DFT results

Crystal & Symmetry & System & Functional & Remark & Result & expt. \\
\hline
InAlN₂ & Pna2₁ & - & HSE06 & - & theoretical minimum direct energy gap 2.81 eV; theoretical band gap including spin-orbit coupling 2.81 eV & Al0.5In0.5N (alloy, wurtzite, P63mc): optical gap 2.56 eV (film, sputtered on sapphire, degenerate n-type 10^20-10^21 cm-3, Burstein-Moss shifted) \\
Zr₂V₃Fe & R3̄m & - & r2SCAN & - & net magnetization 0.18 μB per atom & - \\
Hf2Ni21B6 & Fm-3m & - & r2SCAN & - & shear modulus 95 GPa; elastic modulus (E) 252 GPa & - \\
Sr₆CdHf(BO₃)₆ & R3̄ & - & HSE06 & - & V/N 12.8 A^3/atom & - \\
MnNi₂As & Fm3̄m & double counting: fixed, bands: r2scan, kelvin: 600, wavelength: 5000 & r2SCAN+DMFT at 600 K with no U on the anions and a fixed double counting, paramagnetic, from the conductivity under 0.5 eV & - & plasma energy ħω_p from σ1(ω) below 0.5 eV in dynamical mean-field theory 3.98 eV & - \\
La2OS2 & P21/c & - & r2SCAN & - & V/N 22.8 A^3/atom & - \\
Zn₂GeSe₄ & I4̄2m & - & Boltzmann equation in the hybrid HSE06 & - & coherence fraction κC/κL at room temperature (HSE06, BTE) 1.14 %; anisotropy factor κ_lat(max)/κ_lat(min) at room temperature from the BTE with the HSE06 hybrid functional 1.66; HSE06 Boltzmann-transport lattice thermal conductivity κl along the poorest-conducting direction at room temperature 5.44 W/m·K; mean relative phonon linewidth at room temperature (BTE, HSE06) 1.00 %; κl,avg (HSE06, T = 300 K) 6.6 W/m·K & - \\
Ti₂WPd (221) & Fm3̄m & - & r2SCAN & - & surface formation energy 2.59 J m⁻² & - \\
rock-salt yttrium(II) oxide & - & - & r2SCAN & - & net magnetization 0.00 μB per atom & - \\
Mg₂GeS₄ & I4̄ & - & r2SCAN & - & volumetric mass density 2.59 g/cm^3; energy relative to competing phases 87 meV atom⁻¹; E_coh per atom 3.80 eV per atom & - \\
Mg₂Mn₃O₈ & P6₃mc & - & Boltzmann equation in r2SCAN+U & without scattering by spins & ratio of maximum to minimum directional lattice thermal conductivity at room temperature from the Boltzmann transport equation with r2SCAN+U 2.27; r2SCAN+U BTE phonon thermal conductivity κph in the direction of poorest heat conduction at room temperature 10.44 W/m·K; isotropically averaged lattice contribution to the thermal conductivity at room temperature (DFT+U, r2SCAN functional) 19.3 W/m·K & - \\
RbScTe₄ & P4/nbm & - & r2SCANh & - & theoretical minimum direct energy gap 1.28 eV; theoretical band gap including spin-orbit coupling 0.54 eV; volumetric mass density 5.25 g/cm^3; energy relative to competing phases 26 meV atom⁻¹ & - \\
9R-BaMnO3 & R-3m & gap: own, wavelength: 365, period: 100, width: 30, height: 150 & Meep, on r2SCAN & - & wire-grid polarizer extinction ratio at 365 nm 15.7 dB; WGP transmittance at 365 nm 73 % & - \\
Rh₅Pt₂ & I4/mmm & - & Eliashberg theory (on r2SCAN's linear response, with PBEsol's spin-orbit correction) & - & r2SCAN electronic specific heat coefficient γ, including any spin-orbit correction 32.39 mJ/(mol K²); anisotropic Eliashberg Tc (r2SCAN, with any spin-orbit correction) 0.8 K; λ 0.44; superconducting Tc within the isotropic approximation to Eliashberg theory 0.7 K; clean-limit London penetration depth (r2SCAN, with any spin-orbit correction) 34 nm; clean-limit coherence length (r2SCAN, with any SOC correction) 638 nm & - \\
Ca₂Co₁₂P₇ & P6̄ & - & r2SCAN & - & B0 183 GPa & - \\
rhombohedral lanthanum tungsten nitride & - & - & r2SCAN+rVV10 & - & phononic thermal conductivity κph parallel to the crystallographic a axis at room temperature from the BTE at the r2SCAN level 7.73 W/m·K; lattice contribution to the thermal conductivity along b at room temperature (Boltzmann transport, r2SCAN meta-GGA) 7.73 W/m·K; lattice thermal conductivity κL in the c direction at room temperature from the phonon BTE with the r2SCAN functional 7.17 W/m·K; r2SCAN BTE mean free path Λ50 at 50% thermal conductivity accumulation at room temperature 12.5 nm; direction-averaged phonon thermal conductivity of the isotopically pure crystal at room temperature from the Boltzmann transport equation with r2SCAN 7.56 W/m·K; 4ph scattering rate Γ_4ph normalised by the total rate for heat-carrying modes at room temperature (BTE with r2SCAN force constants) 5.2 % & - \\
Ruddlesden-Popper Ba₄Zr₃S₁₀ & I4/mmm & - & HSE06 & - & theoretical minimum direct energy gap 1.57 eV & - \\
Ti2Co12P7 & P-6 & - & r2SCAN & - & B0 232 GPa & - \\
Y2SnSe & Cmcm & - & r2SCAN & - & enthalpy of formation -1.43 eV per atom & - \\
mullite-type Bi₂Al₄O₉ & - & - & HSE06 & - & theoretical minimum direct energy gap 4.04 eV & - \\
ZrMnIr & Imma & - & r2SCAN & - & largest site-resolved magnetic moment 3.17 Bohr magnetons; μ0M 0.00 T; Fermi-level spin polarization magnitude 0.00 %; energy change from FM to the most stable non-FM ordering -76 meV per magnetic atom & - \\
Cd4ZnTe5 & R3m & - & r2SCAN & - & maximum directional lattice thermal conductivity at room temperature from the Boltzmann transport equation with r2SCAN 3.96 W/m·K & - \\
TlHfSe₂ & R3̄m & - & r2SCAN+rVV10 & - & theoretical VBM–CBM gap 0.00 eV & - \\
corundum-type Mg₄Nb₂O₉ & - & - & r2SCAN & - & V/N 10.8 A^3/atom & volume 10.79 Å³/atom (diffraction) \\
ScIn₃S₆ & I4₁/amd & - & HSE06 & - & enthalpy of formation -1.03 eV per atom & - \\
La2SiP & Cmcm & - & r2SCAN & - & V/N 27.4 A^3/atom & - \\
Bi2TeS2 & Pnma & - & r2SCAN+rVV10 & - & volumetric mass density 7.15 g/cm^3; energy relative to competing phases 43 meV atom⁻¹; E_coh per atom 3.10 eV per atom & - \\
Bi₂S₃ (bismuth sulphide) & Pnma & - & AMSET (on r2SCAN's bands) & - & electron mobility in the photodiode 28.2 cm²/(V s); hole drift mobility in the photodiode 7.7 cm²/(V s) & - \\
Ca₂TaMoO₆ (101̄) & P2₁/m & - & r2SCAN+U & - & surface formation energy 1.36 J m⁻² & - \\
La₃NiCl₃ & I4₁32 & - & r2SCAN+rVV10 & - & net magnetization 0.00 μB per atom & - \\
B2 CaHg & - & - & the Boltzmann equation for a metal (on r2SCAN's electron-phonon coupling, with PBEsol's spin-orbit correction) & - & electronic mean free path ℓ at room temperature from r²SCAN, with any spin–orbit coupling correction included 7.4 nm; electron-phonon resistivity ρe-ph at room temperature 17.45 uOhm cm; ρ(300 K) for 8 nm × 8 nm wire (r2SCAN, SOC-corrected where applicable) 23.6 uOhm cm; electron transport relaxation time τtr at room temperature (Drude model, r2SCAN, incl. any SOC correction) 8.3 fs; resistivity anisotropy ρ_max/ρ_min (r2SCAN, with any spin-orbit correction) 1.00; phonon-limited resistivity at room temperature along the most conductive direction (r2SCAN, with any spin-orbit correction) 17.45 uOhm cm & - \\
ScInTe₂ & R3̄m & - & r2SCAN & - & B0 34 GPa & - \\